Computed values

| Formula | Space group | measured | Theory | Debye temperature (elastic) [K] |
|---|---|---|---|---|
| MoSiC2 | R3m | - | DFT-PBEsol | 632.3 |
| BaMgS₂ | No. 59 | - | DFT-PBEsol | 303.6 |
| ordered Sc₀.₂₅In₀.₅Al₀.₂₅N | No. 65 | - | DFT-PBEsol | 621.9 |
| SnGe₁₃ | No. 119 | - | DFT-PBEsol | 326.3 |
| La2AsS | P4/mmm | - | DFT (r2SCAN) | 305.5 |
| Mg2SnGe2O8 | C2/m | - | SevenNet-l3i5 (machine-learned potential) | 436.9 |
| Pt₅Pd | No. 65 | - | DFT-PBEsol | 252.9 |
| ordered Ga₀.₂₅Al₀.₇₅P₀.₂₅As₀.₇₅ | No. 6 | - | PET-OMAD-S (machine-learned potential) | 369.9 |
| NbPt | No. 129 | - | hybrid DFT (HSE06) | 261.9 |
| ordered Sc₀.₆In₀.₄N | No. 166 | - | DFT-PBEsol | 639.1 |
| KRhSe₂ | No. 166 | - | DFT-PBEsol | 277.1 |
| NaK₂Br₃ | No. 139 | - | DFT-PBEsol | 181.6 |
| Nb₂ReZn | No. 123 | - | BLYP | 268.8 |
| Ba₂WO₅ | No. 15 | - | hybrid DFT (HSE06) | 321.9 |
| In2GaP2Sb | P3m1 | - | DFT (r2SCAN) | 268.2 |
| NbAu₅ | No. 65 | - | DFT-PBEsol | 182.0 |
| Ti3Sb | Cmcm | Ti3Sb (Pm-3n): Debye temperature = 251 K (polycrystal, calorimetric, T³ term of the low-temperature heat capacity) | DFT-PBEsol | 282.5 |
| ordered Mg₀.₄Hg₀.₂Zn₀.₄Se | No. 119 | - | DFT-PBEsol | 219.3 |
| Ta2MoSi6 | C222 | - | DFT-PBEsol | 587.5 |
| ordered GeTe₀.₇₅Se₀.₂₅ | No. 160 | - | DFT (LDA) | 266.8 |
| Pt₂Ag₃Au₃ | No. 69 | - | EAM (force field) | 203.1 |
| Ga₆PSb₅ | No. 25 | - | PET-OMat-S (machine-learned potential) | 261.4 |
| Lu₂InSn₃O₆ | No. 12 | - | DFT-PBEsol | 319.9 |
| K3Ta2NbO9 | Cmmm | - | DFT-PBEsol | 634.5 |